Simulation summary

| formula | symmetry | system | theory | remark | result | experiment |
|---|---|---|---|---|---|---|
| Cs2RhF4Cl2 | I4/mmm | (100) surface, 10.4 Å film | DFT (PBEsol) | - | work function 6.19 eV | - |
| La2RuNi3Si4 | P-4m2 | substitutional Cu impurity at the Ni site (CuNi) (4-fold site), 8.33% Cu | HSE06 hybrid DFT | - | average DOS within approximately ±0.4 eV of the Fermi level 0.358 states/eV per atom | - |
| WMo3S4Te4 | Pmm2 | neutral Mo-on-Te antisite (next to 3 Mo), 24-atom cell | r2SCAN+rVV10 | - | net magnetic moment of the simulation cell (spin only) 2 μB; largest local spin magnetic moment μ_spin 1.738 μB | - |
| cubic Laves phase YCo2 | - | - | r2SCAN+SOC | - | average DOS within approximately ±0.4 eV of the Fermi level 0.809 states/eV per atom; largest local spin magnetic moment μ_spin 1.333 μB; largest single-atom μ_orb (magnitude) 0.072 μB | - |
| CaY2O4 | Fd-3m | - | DFT (PBEsol) | - | calculated band gap 4.17 eV | - |
| Hf3Ge2 | P4/mbm | substitutional Cd impurity at the Ge site (CdGe), 1 in 12 | DFT (PBEsol) | - | average DOS within approximately ±0.4 eV of the Fermi level 0.681 states/eV per atom | - |
| SrCaInN | Cmcm | Ba substituting for Ca, 1 in 8 | r2SCAN+SOC | - | average DOS within approximately ±0.4 eV of the Fermi level 0.327 states/eV per atom | - |
| MnFe2Ga(010) surface | Immm | 10.0 Å film | r2SCAN meta-GGA | - | net magnetic moment μ 2.22 μB/atom | - |
| B1 AlN | - | substitutional As impurity at the N site (AsN), 1 in 27 | DFT (PBEsol) | - | ΔE_sub 8.41 eV | - |
| CaPtSi(010) surface | Pnma | 8.7 Å film | rev-vdW-DF2 | - | average DOS within approximately ±0.2 eV of the Fermi level 0.482 states/eV per atom | - |
| Tl2ZrF6 | P-3m1 | substitutional In impurity at the Tl site (InTl), 1 in 6 | PET-OMat-S (machine-learned potential) | - | ΔE_sub 0.41 eV | - |
| Ca2Pd3AgSb4 | P-4m2 | neutral Ca vacancy defect (VCa), 30-atom cell | r2SCAN meta-GGA | - | average displacement of first-nearest-neighbor atoms away from the defect site 0.000 Å; largest host-atom relaxation distance 0.120 Å | - |
| MnSi2(001) surface | I4/mmm | 14.6 Å film | DFT (PBEsol) | - | net magnetic moment μ 0.15 μB/atom | - |
| Sr2TiPtO6 | I4/m | Bi substituting for Pt, 1 in 4 | HISS | - | calculated widest band gap in the vicinity of the Fermi level 1.324 eV; calculated electronic gap between occupied and empty levels 0.000 eV | - |
| MgTl2MnF6 | Fm-3m | substitutional S impurity at the F site (SF), 1 in 18 | DD-RSH-CAM | doubtful | calculated widest band gap in the vicinity of the Fermi level 1.216 eV; net magnetic moment of the simulation cell (spin only) 16 μB | - |
| ordered Ga0.8Al0.2As0.2Sb0.8 | Imm2 | - | DD-RSH-CAM | - | calculated widest band gap in the vicinity of the Fermi level 0.884 eV; calculated electronic gap between occupied and empty levels 0.884 eV | - |
| SnGe2STe2 | Pm | neutral H in an interstitial position (H_{i}), 24-atom cell, from the pure elements | revTPSS | doubtful: it includes the strain energy of another functional's geometry | defect formation enthalpy ΔH_f 1.19 eV | - |
| Ag2ZnI4 | Pmn21 | Cd substituting for Zn, 1 in 4 | HSE12 | - | calculated widest band gap in the vicinity of the Fermi level 3.545 eV; calculated electronic gap between occupied and empty levels 3.545 eV | - |
| Nb5Pt4Cu(110) surface | P4/mmm | 3.9 Å film | HSE06 hybrid DFT | doubtful: it includes the strain energy of another functional's geometry | γ_surf 2.40 J m-2 | - |
| In3Al4As7 | Cm | neutral H in an interstitial position (H_{i}), 42-atom cell, from the pure elements | r2SCAN meta-GGA | - | defect formation enthalpy ΔH_f 1.69 eV | - |
| BaIn2Ga(010) surface | Amm2 | 7.6 Å film | HSEsol | - | average DOS within approximately ±0.2 eV of the Fermi level 0.525 states/eV per atom | - |
| Al2NP | Pmc21 | - | HISS | - | calculated band gap 1.82 eV | - |
| Ru3B(110) surface | Cmcm | 13.3 Å film | DFT (PBEsol) | - | γ_surf 3.77 J m-2 | - |
| IrCo2NiGa4(10-10) surface | R-3m | 3.6 Å film | HSEsol | - | average DOS within approximately ±0.2 eV of the Fermi level 0.355 states/eV per atom; spin polarization near E_F 8.99 %; largest local spin magnetic moment μ_spin 2.025 μB | - |
| PdCu4 | C2/m | substitutional Ni impurity at the Pd site (NiPd), 1 in 6 | r2SCAN+rVV10 | - | ΔE_sub 0.53 eV | - |
| FrLiWO4 | I-4 | - | r2SCAN meta-GGA | - | a 5.979 Å; c lattice constant 8.371 Å | - |
| SrLa2Ir6Si6 | Fmmm | - | PET-OMAD-S (machine-learned potential) | - | polycrystalline shear wave velocity 3.014 km/s; elastic-constant Debye temperature T_D 383.9 K | - |
| ordered MoS0.5Se0.5Te | Cm | ultrathin sheet, 2 layers | DFT-LDA | doubtful | EA 4.31 eV | - |
| RbCrCl3 | C2/c | (100) surface, 12.0 Å film | r2SCAN+rVV10 | not the ground state | EA 2.85 eV | - |
| CaPtH4 | Immm | (001) surface, 10.2 Å film | HSE06+BSE | - | lowest direct exciton binding energy 0.651 eV; lowest bright exciton energy 1.874 eV | - |
| PdGeSe3 | C2/m | Sb substituting for Se (site 1 of 3), 1 in 18 | r2SCAN+rVV10 | - | ΔE_sub 1.27 eV | - |
| NdTe3 | Cmcm | - | rVV10 | - | a 4.440 Å; b-axis lattice constant 26.40 Å; c lattice constant 4.431 Å; mass density 6.740 g/cm3; mean nearest-neighbour distance 3.197 Å; mean interlayer distance 13.20 Å | a = 4.347, b = 25.851, c = 4.363 Å (diffraction, on the paper's own axes) |